cubic ZrW2O8 in No. 198 by DFT (LDA) -> rigidity modulus μ of the isotropic aggregate 28.4 GPa, Young's modulus of a randomly oriented polycrystal 78.2 GPa, aggregate Poisson's ratio 0.376, elastic constant C11 157 GPa, elastic constant C12 79.1 GPa, elastic constant C13 79.1 GPa [experiment: C11 = 161.8 GPa (0 K, resonant ultrasound), C12 = 75.5 GPa (0 K, resonant ultrasound)]
cubic NdN in No. 225 by r²SCANh -> average volume per atom 17.1 Å^3/atom [experiment: volume = 17.08 Å³/atom (diffraction)]
Ba2CoWO6 in Fm-3m by r²SCAN+D4 -> a 8.084 Å [experiment: a = 8.108 Å (diffraction)]
cubic Li2ZnGe in No. 216 by HSE06+D3 -> theoretical E_gap 0.44 eV
Hf2SnC MAX phase by DFT-r2SCAN -> a 3.337 Å, c lattice constant 14.360 Å [experiment: a = 3.32, c = 14.388 Å]
spinel FeCr2S4 in No. 227 by rVV10 -> a 9.948 Å [experiment: a = 9.992 Å (cubic spinel, 300 K, powder XRD)]
sulvanite Cu3VS4 by PBE+D3 -> formation energy from the elements -0.55 eV/atom
monoclinic NiWO4 in No. 13 by DFT-PBE (remark: the highest of several in any direction) -> LO phonon frequency at Γ 817 cm^-1